{"formula": "yttrium iron boride YFe₅B₂", "sg": "Immm, #71", "xc": "r2SCAN", "bulk modulus [GPa]": 169}
{"formula": "Sr4NpN5", "sg": "I4", "xc": "r2SCAN", "volume [Å³ per atom]": 17.4}
{"formula": "intermetallic Ba₅Sr₂Ca₄", "sg": "C2/m, #12", "xc": "r2SCAN", "nearest neighbours (Ca–Ca) [Å]": 3.93, "nearest neighbours (Ba–Ca) [Å]": 4.08, "nearest neighbours (Sr–Ca) [Å]": 4.10, "nearest neighbours (Ba–Ba) [Å]": 4.14}
{"formula": "intermetallic Mg₁₄HfNb", "sg": "Amm2, #38", "xc": "r2SCAN", "states at Fermi level with spin-orbit coupling [per eV per atom]": 0.52, "cohesive energy with spin-orbit coupling [eV/atom]": 2.17}
{"formula": "V₂Te₂O₉", "sg": "P2₁/c, #14", "xc": "r2SCAN", "elastic constant (C44) [GPa]": 51.4, "elastic constant (C55) [GPa]": 22.3, "elastic constant (C66) [GPa]": 32.5, "elastic constant (C15) [GPa]": 16.6, "elastic constant (C25) [GPa]": -3.7, "elastic constant (C35) [GPa]": -5.2}
{"formula": "intermetallic Ca₃LaPd₈", "sg": "R3m, #160", "xc": "r2SCAN", "states at the Fermi level per eV per atom of its element (Ca 3d)": 0.26, "states at the Fermi level per eV per atom of its element (La 5d)": 0.96, "states at the Fermi level per eV per atom of its element (La 4f)": 0.060, "states at the Fermi level per eV per atom of its element (Pd 4d)": 0.36}
{"formula": "potassium sodium zinc fluoride K₃Na₂ZnF₉", "sg": "P-3m1, #164", "xc": "r2SCAN", "mean Bader charge (K) [e]": 0.91, "mean Bader charge (Na) [e]": 0.89, "mean Bader charge (Zn) [e]": 1.75, "mean Bader charge (F) [e]": -0.70}
{"formula": "lithium silver magnesium chloride Li₂Ag₂MgCl₆", "sg": "C2/m, #12", "xc": "r²SCAN shifted to the HSE06 gap", "onset of direct absorption at 1 per μm [eV]": 5.27, "computed onset above band gap [eV]": 0.78, "onset of direct absorption at 10 per μm [eV]": 6.15, "direct absorption at 589 nm [per μm]": 0.00, "efficiency of an ideal solar cell 0.5 μm thick by direct absorption [%]": 0.0}
{"formula": "lithium lanthanum palladium germanide LiLaPdGe₂", "sg": "I-4m2, #119", "xc": "r2SCAN", "electrons per atom (filled shells, Ge 4s)": 1.4, "band centre from the Fermi level (filled shells, Ge 4s) [eV]": -8.43, "electrons per atom (filled shells, Ge 4p)": 3.0, "band centre from the Fermi level (filled shells, Ge 4p) [eV]": -2.38}
{"formula": "Cu4Au5Ge", "sg": "P4/mmm", "xc": "r2SCAN", "unscreened plasma energy of free electrons [eV]": 7.15, "least unscreened plasma energy over polarisations [eV]": 6.99, "plasmonic quality −ε1/ε2 at 633 nm": 1.1, "sunlight absorbed by an opaque piece [%]": 23, "daylight through a 10 nm film [%]": 32, "width of hyperbolic range [eV]": 0.00}
{"formula": "rubidium technetium fluoride Rb₂TcF₇", "sg": "Pmmn, #59", "xc": "HSE06", "computed band gap [eV]": 3.93}
{"formula": "intermetallic Ba₃Au₄In₄", "sg": "I-43m, #217", "xc": "r2SCAN", "states at the Fermi level [per eV per atom]": 0.94}
{"formula": "La2Ni4AgAs3", "sg": "P-4m2", "xc": "r2SCAN", "unscreened plasma energy of free electrons [eV]": 3.25, "least unscreened plasma energy over polarisations [eV]": 1.89, "lowest plasmon [eV]": 14.19, "sunlight absorbed by an opaque piece [%]": 49, "daylight through a 10 nm film [%]": 30, "width of hyperbolic range [eV]": 0.00}
{"formula": "intermetallic TaMnRuIr", "sg": "F-43m, #216", "xc": "r2SCAN", "nearest neighbours (Mn–Ru) [Å]": 2.69, "nearest neighbours (Ta–Ir) [Å]": 2.69, "nearest neighbours (Ta–Ru) [Å]": 2.69}
{"formula": "C₁₂H₂₄HgI₂O₆", "sg": "C2/m, #12", "lab value": "volume = 10.70 Å³/atom (293 K, diffraction)", "xc": "r²SCAN+rVV10", "volume [Å³ per atom]": 10.1}
{"formula": "intermetallic Ir₄Zn₅Ga", "sg": "C2/m, #12", "xc": "r2SCAN", "field gradient Vzz (Ga) [×10²¹ V/m²]": 6.85, "field gradient's asymmetry (Ga)": 0.01, "quadrupole coupling size (Ga) [MHz]": 28.3, "highest NQR line (Ga) [MHz]": 14.2}
{"formula": "Th2IrI2", "sg": "C2/m", "xc": "r²SCAN+rVV10", "states at Fermi level with spin-orbit coupling [per eV per atom]": 0.57}
{"formula": "NpTlSe₂Cl", "sg": "P2₁/m, #11", "xc": "r²SCAN+rVV10", "distance to the next valence band of its spin [eV]": 0.00}
{"formula": "platinum tin antimonide PtSnSb", "sg": "P2/m, #10", "xc": "r2SCAN", "elastic constant (C44) [GPa]": 27.9, "elastic constant (C55) [GPa]": 67.9, "elastic constant (C66) [GPa]": 50.2, "elastic constant (C15) [GPa]": 2.7, "elastic constant (C25) [GPa]": 0.2, "elastic constant (C35) [GPa]": 1.4}
{"formula": "intermetallic PdIn₄", "sg": "P4/mmm, #123", "xc": "r2SCAN", "electrons per atom (filled shells, Pd 4d)": 9.3, "band centre from the Fermi level (filled shells, Pd 4d) [eV]": -3.57, "electrons per atom (filled shells, In 5s)": 1.2, "band centre from the Fermi level (filled shells, In 5s) [eV]": -5.36, "electrons per atom (filled shells, In 5p)": 1.9, "band centre from the Fermi level (filled shells, In 5p) [eV]": -3.03}
{"formula": "MgBr2", "sg": "R-3m", "lab value": "MgBr2 (hexagonal, P-3m1): formation enthalpy = -524.3 kJ/mol (298 K)", "xc": "r²SCAN+rVV10", "energy of formation [eV per atom]": -1.71}
{"formula": "hafnium iron phosphide HfFe₂P₂", "sg": "I4/mmm, #139", "xc": "r2SCAN", "interband ε2 (3 eV)": 12, "interband ε2 (5 eV)": 11}
{"formula": "Ca3CuAu6Ge4", "sg": "Imm2", "xc": "r2SCAN", "electrons per atom (filled shells, Ge 4p)": 3.3, "band centre from the Fermi level (filled shells, Ge 4p) [eV]": -3.31}
{"formula": "BaBF₅", "sg": "Amm2, #38", "xc": "HSE06", "computed least direct gap [eV]": 9.40, "computed band gap with spin-orbit coupling [eV]": 9.30}